In experiments on NaBr (Fm-3m), the zone-centre LO phonon is 209 cm⁻¹ (infrared reflectivity oscillator fit). PBE0 predicts that B1 sodium bromide has a highest phonon at Γ with LO-TO splitting of 202 cm⁻¹ and a LO phonon at Γ of 202 cm⁻¹.

In the lab, BaIn2O4 (P21/c) shows a band gap of 2.8 eV (monoclinic, powder, diffuse reflectance). optB88-vdW predicts that BaIn2O4 (space group P21/c) has a calculated band gap of 1.30 eV.

In the lab, PdSn2 (I41/acd) shows a = 6.49, c = 24.39 Å (low-temperature, tI48). BEEF-vdW gives α-PdSn₂ a lattice constant a of 6.655 Å and a lattice constant c of 25.119 Å.

When PdIn (Pm-3m) is measured, a = 3.22 Å (CsCl type). HSEsol predicts that PdIn (space group Pm3̄m, No. 221) has a lattice constant a of 3.234 Å.

In experiments on Mg2Ge (Fm-3m), the bulk modulus is 54.6 GPa (Voigt average from measured stiffnesses). AM05 gives cubic magnesium germanide a bulk modulus of 52 GPa.

In experiments on Mg2SiO4 (Pnma), a = 10.208, b = 5.985, c = 4.753 Å (295 K, diffraction, on the paper's own axes). DFT (PBE) predicts that alpha-magnesium orthosilicate has a lattice constant a of 10.324 Å, a lattice constant b of 6.046 Å and a lattice constant c of 4.800 Å.

In the lab, Be2SiO4 (R-3) shows a refractive index of 1.654 (phenacite, at 589 nm, single listed index) and a size of the birefringence of 0.016 (phenakite, single crystal, at 589 nm). r2SCAN+D3 gives phenakite (beryllium silicate) (remark: of the electrons alone, at long wavelengths) a refractive index of 1.66 and a birefringence of 0.0143.

In experiments on GaAs (F-43m), a = 5.653 Å (300 K). vdW-DF2 predicts that gallium arsenide has a lattice constant a of 5.928 Å.